With r2SCAN, we obtain for ordered In0.8Al0.2P0.4Sb0.6 in Imm2 (+0.5% biaxial strain in the (001) plane) a V/N of 30.1 Å^3/atom.

Calculations on Co3Cu4Pt in P3m1 with SevenNet-0 (machine-learned potential) yield a minimum optical phonon frequency ω_min at the Γ point (imaginary modes negative) of 28.85 cm-1.

With HSE06@PBE, we obtain for an ultrathin sheet of WSeTe (+2.4% biaxial strain in its plane) an E_vac − E_VBM of 5.01 eV.

With MACE-MPA-0 (machine-learned potential), we obtain for CrVCN in P4/mmm an elastic stiffness c44 of 109.7 GPa, a Poisson's ratio (Hill) of 0.283, a polycrystalline P-wave velocity of 8.645 km/s, a polycrystalline transverse sound velocity of 4.758 km/s and a θD from the mean sound velocity of 775.2 K.

With PBE, we obtain for fluorite hafnium oxide a ΔEf of -3.54 eV/atom. In experiments on HfO2 (phase not stated), the formation enthalpy is -271 kcal/mol (298 K).

Calculations on ordered K1.5Na0.5CrO4 in P-3m1 (-3% uniaxial strain along [0001]) with PBE yield a minimum optical phonon frequency ω_min at the Γ point (imaginary modes negative) of 26.45 cm-1, an average high-frequency dielectric constant of 2.750, a mean long-wavelength refractive index of 1.658 and an optical birefringence (extraordinary minus ordinary) of 0.019. When unstrained K1.5Na0.5CrO4 (P-3m1) is measured, the refractive index is 1.728 (at 589 nm, middle principal value).

With PBEsol, we obtain for HfSnO4 in P-4m2 a minimum optical phonon frequency ω_min at the Γ point (imaginary modes negative) of 37.41 cm-1, an average high-frequency dielectric constant of 5.251 and a mean long-wavelength refractive index of 2.292.

Calculations on Ti2Ru4IrAl3 in P4mm (-2.4% biaxial strain in the (001) plane, other dimensions held) with RPBE (remark: doubtful: the k-mesh, or the interpolation on it, may be too coarse) yield a near-Fermi-level density of states (DOS, window half-width ≈ 0.2 eV) of 0.436 states/eV per atom.

Calculations on Sr2HfRuO6 in I4/m with PBEsol yield a ΔEf of -2.71 eV/atom.

With LDA, we obtain for AlBN2 in Pmma a computed energy band gap of 2.40 eV.

With PET-OMat-S (machine-learned potential), we obtain for Ti2Si3C5 in R3m (-1.2% biaxial strain in the (0001) plane) an E_strained − E_unstrained of 4.390 meV/atom and a mean biaxial stress (tension positive) of -5.161 GPa.

With PBEsol, we obtain for Pr2CuS4 in I4/mmm (at 3 GPa) a V/N of 19.5 Å^3/atom.

Calculations on Ge2Al2Te5 in P-3m1 with RPBE (remark: doubtful: it includes the strain energy of another functional's geometry) yield a ΔEf of -0.20 eV/atom.

With PBE, we obtain for Mn5Si3-type pentamolybdenum trisilicide a V/N of 14.6 Å^3/atom. As measured, Mo5Si3 (I4/mcm) has a volume of 14.17 Å³/atom (diffraction).

Calculations on GeSi5 in C2/m (+2% uniaxial strain along [010]) with PBEsol yield an E_strained − E_unstrained of 3.816 meV/atom and a uniaxial stress σ (positive in tension) of 2.953 GPa.

With PBE+U, we obtain for BaSb2Fe2O7 in R32 a ΔEf of -2.02 eV/atom.

With PBEsol, we obtain for ordered In0.6Al0.4P in R3m (+1.6% uniaxial strain along [0001]) a unit-cell parameter a of 4.025 Å, a unit-cell parameter c of 50.35 Å, a mass density of 3.902 g cm⁻³, a ⟨dNN⟩ of 2.453 Å, a shortest Al–X distance (X in the first shell) of 2.374 Å and a maximum distance from Al to its first-shell neighbors of 2.439 Å.

With PBEsol, we obtain for Zn2SmNd in Fm-3m a total magnetic moment per atom of 2.45 Bohr magnetons per atom.

Calculations on ordered WS1.2Se0.8 in Cm (-1.6% biaxial strain in the (001) plane) with r²SCAN+D3(BJ) yield a maximum distance from W to its first-shell neighbors of 2.541 Å and a lattice strain perpendicular to the (001) planes of 1.231 %.

With rev-vdW-DF2, we obtain for zinc sulfide in P6_222 a G_VRH of 39.73 GPa, a Hill-averaged Young's modulus of 102.3 GPa, a Poisson's ratio (Hill) of 0.287, a polycrystalline P-wave velocity of 5.426 km/s, a polycrystalline transverse sound velocity of 2.966 km/s and a θD from the mean sound velocity of 376.4 K. In experiments on ZnS (F-43m), the Young's modulus is 73.8 GPa (multispectral grade, hot isostatically pressed), the Poisson's ratio is 0.32 (295 K, Voigt-Reuss-Hill average of measured elastic constants) and the transverse speed of sound is 2.78 km/s (from the shear modulus and density). In experiments on ZnS (phase not stated), the shear modulus is 33 GPa (ceramic, 293 K, polycrystal average computed from measured single-crystal data). In experiments on ZnS (sphalerite, F-43m), the longitudinal speed of sound is 5.36 km/s. In experiments on ZnS (zincblende, F-43m), the Debye temperature is 315 K.

Calculations on MnFeCo3Ni3 in P-4m2 (at 3 GPa) with MACE-MPA-0 (machine-learned potential) yield a V/N of 11.2 Å^3/atom.

Calculations on PbTiO2Te in P4mm with HSE06 yield a computed energy band gap of 0.61 eV.

With PBE, we obtain for ordered Mg0.75Zn0.25S in Cm a ⟨d⟩ from the S site to its 4 NNs of 2.440 Å.

Calculations on Cu6S5Te in P3m1 with PET-OMat-S (machine-learned potential) (remark: without LO-TO splitting) yield a highest phonon wavenumber at q = 0 (without LO–TO splitting) of 323 cm-1.